Compound  Symmetry  Functional  Average volume per atom [A^3/atom]  observed
ScCo3B2  P6/mmm  r²SCAN  10.1  volume 10.27 Å³/atom (diffraction)
YGa2  P6/mmm  GGA-PBE  21.1  volume 21.10 Å³/atom (diffraction)
Fe3Ca2O8  P-1, triclinic  r²SCAN  11.6  -
MgHf2TaN5  Cm  r2SCAN+rVV10  12.6  -
Ga2Pr  P6/mmm, hexagonal  GGA-PBE  23.2  volume 22.83 Å³/atom (diffraction)
Mg4Sb2S  R3m, rhombohedral  r²SCAN  25.7  -
MnLiF4  P-1, triclinic  r2SCAN+U  16.3  -
OsMn2Rb3H9  R-3m, rhombohedral  HSE06+D3  14.0  -
CoO2  Pa-3, cubic  r²SCAN  7.8  CoO2 (Cm): volume 10.12 Å³/atom (diffraction)
AcN  Pnma  r2SCAN+rVV10  21.0  -
K2BiScTe4  P2/m  HSE  34.9  -
ordered Li2Zr0.5Ti0.5O3  C2/m, monoclinic  r²SCAN  9.3  -
InTe  Fm-3m  r²SCAN  30.2  volume 29.22 Å³/atom (diffraction)
InCo2Te3  I-4m2, tetragonal  r²SCAN  29.1  -
CdCa3S4  Pm-3m, cubic  r2SCAN+rVV10  22.1  -
Ba5Ta4O15  P-3m1  r2SCANh  14.3  volume 14.23 Å³/atom (diffraction)